First-principles data

## ordered CdSe0.375Te0.625 (Pm, monoclinic), ordered, space group Pm, 54% unlike pairs
LDA results
volume: 31 Å³ per atom

## chromic anhydride (Ama2, orthorhombic), uniaxially strained by +0.75% along [001]
r²SCAN results
calculated smallest direct gap: 2.177 eV
measured: unstrained CrO3 (Ama2): band gap = 2.0 eV

## ZnTe (P6422)
SevenNet-0 (machine-learned potential) results
shear modulus (Hill average): 14.08 GPa
Young's modulus (Hill average): 38.37 GPa
Poisson's ratio (Hill average): 0.363
longitudinal speed of sound in a polycrystal: 3.299 km/s
transverse speed of sound in a polycrystal: 1.531 km/s
elastic Debye temperature: 171.8 K
measured: ZnTe (F-43m): shear modulus = 23.5 GPa, Young's modulus = 61.1 GPa, Poisson's ratio = 0.3 (isotropic average of measured elastic constants), longitudinal speed of sound = 3.8 km/s (298 K), Debye temperature = 225.3 K (from elastic constants, ultrasonic elastic constants at low temperature)

## PbCdSSe (Pmm2, orthorhombic), with the lattice vectors of PbZnSSe
PBE results
mean distance to the nearest neighbour: 2.696 Å
mean distance from the Cd site to its 2 nearest neighbours: 2.560 Å